Computed values

ScGa3O6 (space group P2_1/m) by DFT (r2SCAN) -> D_calc 5.22 g cm⁻³, decomposition energy ΔEd (compound minus competing phases) 5 meV atom⁻¹, crystal binding energy relative to isolated atoms 5.48 eV per atom
ZnO (space group P6_3/mmc) by DFT (r2SCAN) -> average volume per atom 10 Å^3/atom [measured: ZnO (P63mc): volume = 11.80 Å³/atom (diffraction)]
LaThCo4B4 (space group Cmmm) by DFT (r2SCAN) -> D_calc 8.41 g cm⁻³, decomposition energy ΔEd (compound minus competing phases) 14 meV atom⁻¹, crystal binding energy relative to isolated atoms 5.80 eV per atom, total density of states (TDOS) at EF 0.31 per eV per atom
CoThCl6 (space group C2/c) by r2SCAN+U+rVV10 -> average volume per atom 25 Å^3/atom
Zn3BN3 (space group P6_3/m) by DFT (r2SCAN) -> D_calc 4.86 g cm⁻³, decomposition energy ΔEd (compound minus competing phases) 46 meV atom⁻¹, crystal binding energy relative to isolated atoms 3.94 eV per atom
Ca3CrO4 (space group Pmmm) by DFT (r2SCAN) -> D_calc 3.74 g cm⁻³, decomposition energy ΔEd (compound minus competing phases) 81 meV atom⁻¹, crystal binding energy relative to isolated atoms 5.50 eV per atom
Co3In3P4 (space group P2_1) by r2SCAN+rVV10 -> magnetic moment per atom 0.0 μB/atom
Cu2ScAlCr8S16 (space group P-4m2) by DFT (r2SCAN) -> shear modulus G 40 GPa, Young's modulus of elasticity 105 GPa